DFT results

When PbCo2Nb (Fm-3m, No. 225) (in the unit cell of NbCo2Sn) is calculated with rMGGAC, the net magnetic moment μ is 0.75 μ_B/atom.
When LaCu2NaSb2 (P-3m1, No. 164) is calculated with PET-OMAD-S (machine-learned potential), the shear modulus (VRH average) is 27.22 GPa, the isotropic Young's modulus in the Voigt–Reuss–Hill (VRH) scheme is 66.16 GPa, the stiffness matrix element C11 is 124.4 GPa, the stiffness matrix element C12 is 41.34 GPa, the stiffness matrix element C13 is 19.44 GPa and the stiffness matrix element C33 is 30.15 GPa.
We ran HSE06 hybrid DFT on anticotunnite Li2O (remark: doubtful) and found that its orientationally averaged effective hole mass (harmonic average) is 1.442 m₀.
We ran SevenNet-l3i5 (machine-learned potential) on PdAuSn2 (P-3m1) (at 2 GPa) and found that its stiffness matrix element C44 is 23.54 GPa, its Poisson's ratio (Voigt–Reuss–Hill average) is 0.413, its speed of sound (longitudinal, polycrystalline) is 3.349 km/s, its transverse sound velocity vt of the polycrystalline aggregate is 1.290 km/s and its elastic-constant Debye temperature TD is 156.2 K.
We ran PET-OMAD-S (machine-learned potential) on Tl3Pd2Y (P6/mmm, No. 191) and found that its shear modulus (VRH average) is 28.26 GPa, its isotropic Young's modulus in the Voigt–Reuss–Hill (VRH) scheme is 76.67 GPa, its stiffness matrix element C11 is 115.3 GPa, its stiffness matrix element C12 is 71.90 GPa, its stiffness matrix element C13 is 69.93 GPa and its stiffness matrix element C33 is 153.9 GPa.
We ran SevenNet-l3i5+D3(BJ) (machine-learned potential) on Zr2AlKO6 (Pmmm, No. 47) and found that its K0 is 150 GPa.
We ran r²SCAN+rVV10 on VSnS3Se (Pm) and found that its mean V-site bond distance (CN = 6) is 2.460 Å.
When Ta2Sr2O7 (Cmc21, No. 36) (+1% isotropic strain within the (001) plane) is calculated with M06-SX, the calculated band gap is 4.93 eV. In experiments on unstrained Ta2Sr2O7 (Cmcm), the band gap is 4.6 eV.
When SrSnO3 (Imma) is calculated with r2SCAN meta-GGA, the volume is 13.3 Å³/atom. As measured, SrSnO3 (Pnma) has a volume of 13.07 Å³/atom (diffraction).
We ran DFT (PBEsol) on Ni2La3O6 (I4/mmm, No. 139) (under biaxial strain of +2.4% in the (001) plane, other dimensions fixed) and found that its density of states N(E) averaged over approximately EF ± 0.4 eV is 0.667 states/eV per atom, its energy relative to the unstrained structure is 17.90 meV/atom and its ⟨σ∥⟩ (tension positive) is 8.580 GPa.
We ran r2SCAN meta-GGA on Ta3CP (Cmcm) and found that its formation energy is -0.76 eV atom⁻¹.
We ran r2SCAN meta-GGA on V3Pt5 (P4/mmm) and found that its volume is 14.3 Å³/atom.
When VPt2S6 (C2/m, No. 12) (in the unit cell of Pt2TaS6) is calculated with r²SCAN+rVV10, the density of states N(E) averaged over approximately EF ± 0.2 eV is 0.468 states/eV per atom, the spin polarization near the Fermi level is 85.90 % and the maximum local spin moment is 1.288 μ_B.
We ran MN12-SX on C2H10N2OTe3W (P21/c, No. 14) and found that its calculated minimum direct band gap is 1.974 eV.
When AlGa2ScN4 (Pm, No. 6) ([100], [010] shear strain component = +2.25%) is calculated with GLLB-SC, the CBM effective mass is 0.29 m₀.
We ran PET-OMAD-S (machine-learned potential) on Hg3PI3 (Pm, No. 6) and found that its volume is 35.3 Å³/atom.